DFT results

Compound, Space group, System, Functional, Remark, Result, experiment
Cd2SiS4, I-42m, -, GGA-PBEsol, -, lowest optical phonon at the zone centre (negative if imaginary) 63.62 cm⁻¹; mean electronic relative permittivity 5.503; long-wavelength refractive index (mean over directions) 2.346; birefringence (extraordinary less ordinary index) -0.008, -
TiNBr, R-3m, -, HSE06+D3(BJ), -, volume 15 Å³ per atom, TiNBr (Pmmn): volume 18.26 Å³/atom (diffraction)
MgTl2ZnF6, Fm-3m, -, DFT-LDA, doubtful, hole mass (harmonic mean over directions) 1.561 m_e, -
Pd5AgV2, I4/mmm, same cell size and shape as V2NiPd5, SevenNet-l3i5 (machine-learned potential), -, lowest optical phonon at the zone centre (negative if imaginary) -47.22 cm⁻¹, -